Within PET-OMat-S (machine-learned potential), PtNi7 (Cmmm) is found to have a volume of 11.5 Å³ per atom.

Within DFT-r2SCAN, Mn₂N (dimanganese nitride) (Pnnm) is found to have a longest distance from N to its first shell of neighbours of 1.976 Å.

V₂Cr₂Al₅ (Immm) (under biaxial strain of +1% in the (001) plane) was studied in DFT (LDA), where its magnetic moment equals 0.22 μB per atom.

Within PET-OMAD-S+D3(BJ) (machine-learned potential), Ag2LiSbS4 (I-42m) (remark: without LO-TO splitting) is found to have a highest zone-center phonon of 389 cm⁻¹.

Within DFT-PBEsol, ScGe₃O₆H₃ (R3m) is found to have a calculated band gap of 1.78 eV.

Within SevenNet-l3i5 (machine-learned potential), Ag₃RuF₇ (Cm) is found to have a formation energy of -1.37 eV per atom.

Within DFT-PBEsol, Cd₂SnSe₃S (Cm) (+3.6% axial strain along [001] at fixed cross-section) is found to have a hole mass (harmonic mean over directions) of 0.398 m_e, an energy relative to the unstrained cell of 5.483 meV/atom and a uniaxial stress, positive in tension of 1.877 GPa.

Within DFT-r2SCAN, MgCu₂SnTe₄ (I-42m) is found to have an elastic constant C13 of 39.27 GPa, an elastic constant C33 of 67.00 GPa, an elastic constant C44 of 26.19 GPa, a Poisson's ratio (Hill average) of 0.318, a longitudinal speed of sound in a polycrystal of 3.701 km/s and a transverse speed of sound in a polycrystal of 1.911 km/s.

Within mBJ, Rb₃TcO₄ (I-42m) (ε_[100] = +1%, uniaxial) is found to have an electron effective mass of 3.33 electron masses.

Within DFT-PBEsol, Ba₃Au₄In₂ (C2/m) (ε_[010] = -1.6%, uniaxial) is found to have a density of states within about 0.2 eV of the Fermi level of 0.655 states/eV per atom, an energy relative to the unstrained cell of 0.630 meV/atom and a uniaxial stress, positive in tension of -0.441 GPa.

Within DFT-PBEsol, USb2 (P4/nmm) is found to have a volume of 25.7 Å³ per atom. When USb2 (P4/nmm) is measured, the volume is 26.59 Å³/atom (diffraction).

Within r2SCAN+SOC, MgZnLa2In2 (Cmme) is found to have a formation energy of -0.43 eV per atom.

Within DFT-PBEsol, Cr3Mg4Al4 (Cm) is found to have a volume of 16.7 Å³ per atom.

Within PET-OMat-S (machine-learned potential), NiCu4 (I4/mmm) is found to have a lowest optical phonon at the zone centre (negative if imaginary) of 109.6 cm⁻¹.

Within DFT-r2SCAN, MgZn₄S₃Se₂ (Imm2) is found to have a formation energy of -1.05 eV per atom.

Within DFT-PBEsol, Fe2Co (Cmcm) is found to have a density of 8.602 g/cm³, a mean distance to the nearest neighbour of 2.417 Å, a lattice constant a of 3.954 Å, a lattice constant b of 11.92 Å, a lattice constant c of 2.795 Å and a mean distance from the Co site to its 12 nearest neighbours of 2.550 Å.